Calculated properties

| crystal | symmetry | method | result | measured |
|---|---|---|---|---|
| Ti3HfCN3 | P4/mmm | SevenNet-l3i5 (machine-learned potential) | enthalpy of formation -1.6 eV per atom | - |
| Zr3Au2In | P4/mmm | GGA-PBEsol | ρλ figure of merit for basal-plane transport 8.533 10⁻¹⁶ Ω m²; (ρλ)_c 15.58 10⁻¹⁶ Ω m²; VRH Poisson's ratio 0.328; longitudinal sound speed in the polycrystalline material 4.187 km s⁻¹; polycrystalline shear wave velocity 2.117 km s⁻¹; θD from the mean sound velocity 261.4 K | - |
| α-Ga2O3 | - | MACE-MPA-0 (machine-learned potential) | atomic volume 10 Å3/atom | Ga2O3 (C2/m): volume 10.44 Å³/atom (273 K, diffraction) |
| Li2AgPS4 | I-42m | EV93 | calculated E_gap 2.5 eV | - |